| Formula | Space group | System | Theory | Result | expt. |
|---|---|---|---|---|---|
| EuCdGeS4 | Ama2 | - | PBE0 | ΔE_f -1.11 eV per atom | - |
| NdFeO3 (neodymium orthoferrite) | Pnma, No. 62 | - | rev-vdW-DF2 | cell parameter a 5.649 angstrom; lattice parameter b 7.745 angstrom; unit cell dimension c 5.427 angstrom | a = 5.578, b = 7.764, c = 5.455 Å (295 K, powder XRD, on the paper's own axes) |
| Tl2TeI6 | P2_1/c, No. 14 | - | AM05 | atomic volume 42.3 Å³ per atom | volume 40.12 Å³/atom (diffraction) |
| trirutile zinc tantalate | - | - | DFT (LDA) | ΔE_f -2.85 eV per atom | - |
| LiGdF4 | I41/a | - | HSE06+D3 | high-frequency dielectric constant 2.24 | - |
| 2H-tungsten diselenide | - | geometry from r2SCAN plus rVV10 nonlocal correlation | an optimally tuned hybrid with spin-orbit coupling | calculated band-gap energy 1.30 eV | band gap 1.2 eV (2H, bulk, indirect) |
| B4C (boron carbide) | Cm, No. 8 | - | SCAN | bulk modulus B 250 GPa | B4C (R-3m): bulk modulus 234.9 GPa (ceramic, 298 K, ultrasonic) |
| PbFeO(BO3) | Pnma | - | rVV10 | cell parameter a 6.574 angstrom; lattice parameter b 5.983 angstrom; unit cell dimension c 8.878 angstrom | a = 7.009, b = 5.941, c = 8.334 Å (293 K, diffraction, on the paper's own axes) |